DFT results

Q: What does GW (G0W0 from PBE) give for CsNbF6 (R-3) (-0.5% uniaxial strain along [0001])?
A: The theoretical band gap is 9.60 eV.

Q: What does GW (G0W0 from PBE) give for body-centered tetragonal ZnO?
A: The theoretical band gap is 1.89 eV.
Experimentally, ZnO (adamantine, P63mc) has a band gap of 3.3 eV (300 K).

Task: estimate the DFT (PBEsol) result for ZrW3Si4 (zirconium tungsten silicide) (Pmm2, no. 25) (+0.5% axial strain in the [010] direction).
Answer: theoretical band gap 0.00 eV

Task: estimate the HSE06 hybrid DFT result for SrPbZrTiO6 (P4mm) (-1.5% uniaxial strain along [001]).
Answer: theoretical band gap 3.34 eV

Q: What does DFT (PBEsol) give for CSi7 (Cm, no. 8) (+1.5% (001) biaxial strain, out-of-plane dimension fixed)?
A: The theoretical band gap is 0.00 eV.

Task: estimate the r²SCAN+rVV10 result for AlGaAsP (Pmm2) (-1.2% biaxial strain in the (010) plane).
Answer: theoretical band gap 1.57 eV

Task: estimate the PBE0@PBE result for Ga2SeS (R3m, no. 160) (applied [1-100]–[0001] shear of +2.25%).
Answer: theoretical band gap 2.51 eV

Q: What does GLLB-SC give for MgZnO2 (magnesium zinc oxide) (R3m, no. 160)?
A: The theoretical band gap is 3.77 eV.
As measured, Mg0.5Zn0.5O (alloy) has a band gap of 4.5 eV (film).

Task: estimate the DFT-LDA result for CaYAl8 intermetallic (Cmmm, no. 65) (+1.2% axial strain in the [010] direction).
Answer: theoretical band gap 0.00 eV

Q: What does DFT (PBEsol) give for MgZnIr4O8 (magnesium zinc iridium oxide) (F-43m, no. 216)?
A: The theoretical band gap is 0.66 eV.

Task: estimate the DFT (PBEsol) result for ScInAl2N4 (scandium indium aluminum nitride) (P3m1, no. 156) ((10-10) biaxial strain, ε = -2%).
Answer: theoretical band gap 1.55 eV

Task: estimate the HSE06@PBE result for a two-dimensional crystal of Sn3ZnO4 (tin zinc oxide) (+3% in-plane biaxial strain).
Answer: theoretical band gap 3.37 eV

Q: What does BLYP give for ScAlO3 (scandium aluminum oxide) (Cc, no. 9)?
A: The theoretical band gap is 4.14 eV.

Q: What does r2SCAN meta-GGA give for InAl2PAs2 (I-4m2, no. 119) (under 1 GPa pressure)?
A: The theoretical band gap is 1.71 eV.

Task: estimate the HSE06 hybrid DFT result for HfSnS4 (P2/m) (-1.5% biaxial strain in the (100) plane).
Answer: theoretical band gap 0.67 eV

Q: What does PW91 give for Mg2STe (P-4m2, no. 115)?
A: The theoretical band gap is 1.88 eV.

Task: estimate the DFT (PBEsol) result for LaYS3 (lanthanum yttrium sulfide) (P3m1, no. 156).
Answer: theoretical band gap 2.04 eV
In experiments on LaYS3 (P21/m), the band gap is 2.0 eV (at an unstated temperature).

Q: What does r2SCAN meta-GGA give for SiGe (R-3m, no. 166)?
A: The theoretical band gap is 0.65 eV.
Measurements on Si0.5Ge0.5 (alloy, amorphous) find an optical gap of 1.45 eV (film, hydrogenated a-Si,Ge:H, about 50 at.% Ge, glow discharge, Tauc plot).

Q: What does PBE0@PBE give for LaBrCl2 (Pm) (-3% uniaxial strain along [100])?
A: The theoretical band gap is 6.93 eV.

Task: estimate the HSE06@PBE result for monoclinic HfO2 (P21/c, no. 14) ((001) biaxial strain, ε = -0.75%).
Answer: theoretical band gap 5.91 eV
When unstrained HfO2 (monoclinic, P21/c) is measured, the band gap is 5.7 eV.

Task: estimate the DFT (PBEsol) result for MgCdZn2S4 (magnesium cadmium zinc sulfide) (Pm, no. 6).
Answer: theoretical band gap 1.94 eV

Task: estimate the r²SCAN+D3(BJ) result for MgCdTe2 (P3m1).
Answer: theoretical band gap 1.91 eV

Task: estimate the DFT (PBEsol) result for MnZnAl4Te8 (C2) (-1% biaxial strain in the (001) plane).
Answer: theoretical band gap 0.43 eV

Q: What does HSE06@PBE give for TaNbO5 (C2/m) (at 4 GPa)?
A: The theoretical band gap is 3.74 eV.

Q: What does DFT-LDA give for Cr2O3S3 (Cmm2, no. 35)?
A: The theoretical band gap is 0.00 eV.

Task: estimate the revPBE+D3(BJ) result for MgCuO2 (magnesium copper oxide) (P4/mmm, no. 123).
Answer: theoretical band gap 0.00 eV

Q: What does RPBE give for CaAu2Si2 (calcium gold silicide) (I4/mmm, no. 139)?
A: The theoretical band gap is 0.00 eV.

Q: What does DFT (PBE) give for FeSe (iron selenide) (P63mc, no. 186) (remark: not the ground state)?
A: The theoretical band gap is 0.00 eV.

Task: estimate the DFT (PBEsol) result for BaPCl (Cc) (-1% biaxial strain in the (001) plane).
Answer: theoretical band gap 0.58 eV

Task: estimate the MS2 result for Cs2PbBrI5 (I4mm, no. 107).
Answer: theoretical band gap 0.00 eV

Task: estimate the HSE06@PBE result for Rb2AgInCl6 double perovskite ((001) biaxial strain, ε = -0.5%).
Answer: theoretical band gap 2.31 eV

Q: What does GW (G0W0 from PBE) give for GeSiO4 (Cmmm)?
A: The theoretical band gap is 4.93 eV.